| crystal | space group | system | theory | remark | result | experiment |
|---|---|---|---|---|---|---|
| Fe3Cu | P63/mmc | - | DFT-PBEsol | - | volume 10.7 Å³/atom | - |
| PbSi<sub>3</sub>Ge<sub>4</sub> | R3m | -2.25% biaxial strain parallel to (0001) | optB88-vdW | - | density of states within about 0.2 eV of the Fermi level 0.172 states/eV per atom | - |
| Sr2MnO4 | I4/mmm | +2.4% biaxial strain in the (100) plane | DFT-PBEsol | not the ground state | volume 13.0 Å³/atom | unstrained Sr2MnO4 (I4/mmm): volume 12.80 Å³/atom (diffraction) |
| Au<sub>4</sub>In<sub>7</sub>Sb | P-43m | - | hybrid DFT (HSE06) | - | calculated band gap 0.00 eV | - |
| V<sub>2</sub>CGe | R-3m | - | DFT (r2SCAN) | - | density 6.447 g/cm³; mean distance to the nearest neighbour 2.186 Å; lattice constant a 2.965 Å; lattice constant c 18.94 Å; mean distance from the Ge site to its 12 nearest neighbours 2.836 Å | V2CGe (P63/mmc): density 6.49 g/cm³ (theoretical density from lattice parameters) |
| Ga<sub>2</sub>SbSe | R-3m | - | mBEEF | - | density of states within about 0.2 eV of the Fermi level 0.360 states/eV per atom; mean Fermi velocity 10.19 10⁵ m/s | - |
| PdCuAsO | P4/nmm | - | OFR2 | - | volume 16.3 Å³/atom | - |
| Sc2InN3 | Immm | - | r²SCANh | - | calculated band gap 2.23 eV | - |
| Cu<sub>3</sub>AgCl<sub>4</sub> | I-42m | -1.6% biaxial strain parallel to (001) | DFT (LDA) | - | energy relative to the unstrained cell 0.774 meV/atom; mean in-plane stress, positive in tension -0.381 GPa | - |
| RbCsAuBi | Ama2 | - | DFT-PBEsol | doubtful | mean electronic relative permittivity 8.435; long-wavelength refractive index (mean over directions) 2.904 | - |
| wolframite-type ScTaO<sub>4</sub> | - | +1% uniaxial strain parallel to [100] | DFT (r2SCAN) | - | calculated smallest direct gap 4.647 eV | - |
| AgGaSe<sub>2</sub> | P-4m2 | - | DFT (r2SCAN) | - | lattice constant a 3.954 Å; lattice constant c 6.352 Å; density 5.610 g/cm³; mean distance to the nearest neighbour 2.488 Å | AgGaSe2 (chalcopyrite, I-42d): density 5.84 g/cm³ (X-ray) |
| CaTiZnGa | F-43m | - | r²SCAN+SOC | - | density of states within about 0.2 eV of the Fermi level 0.633 states/eV per atom; largest spin moment on one atom 1.020 μB; largest orbital moment on one atom, in size 0.019 μB | - |
| Rb<sub>2</sub>KPdCl<sub>4</sub>F<sub>2</sub> | C2/m | - | DFT-PBEsol | - | density of states within about 0.4 eV of the Fermi level 0.311 states/eV per atom; highest zone-centre vibration of the computed cell 492.9 cm⁻¹ | - |
| HfSH2 | R3m | - | hybrid DFT (HSE06) | - | calculated band gap 1.04 eV | - |
| KNbF<sub>6</sub> | Fm-3m | - | hybrid DFT (HSE06) | - | volume 23.7 Å³/atom | KNbF6 (P-4c2): volume 16.85 Å³/atom (diffraction) |
| YBiO<sub>2</sub>F<sub>2</sub> | P-4m2 | - | TM | - | formation energy -2.92 eV/atom | - |
| La2RuCuZn4 | Amm2 | - | vdW-DF2 | - | density of states within about 0.2 eV of the Fermi level 0.610 states/eV per atom | - |
| Zn<sub>2</sub>SnGeP<sub>4</sub> | I-4 | using the Cd<sub>2</sub>SnGeP<sub>4</sub> cell parameters | revPBE0 | - | calculated band gap 1.82 eV | - |
| SrY<sub>2</sub>F<sub>8</sub> | C2/m | - | DFT-PBEsol | without LO-TO splitting | highest zone-center phonon frequency 453 cm-1 | - |
| Mo2ZrN | Cmmm | - | DFT (r2SCAN) | - | density of states within about 0.2 eV of the Fermi level 0.786 states/eV per atom; mean Fermi velocity 3.381 10⁵ m/s | - |
| K<sub>2</sub>SeO<sub>3</sub> | P-3m1 | - | r²SCAN+D3(BJ) | - | static dielectric constant 9.5 | - |
| BaCaTe2 | R3m | - | PBEsol+D3(BJ) | - | formation energy -1.75 eV/atom | - |
| V<sub>2</sub>W<sub>2</sub>C<sub>3</sub> | Imm2 | - | DFT (r2SCAN) | - | formation energy -0.28 eV/atom | - |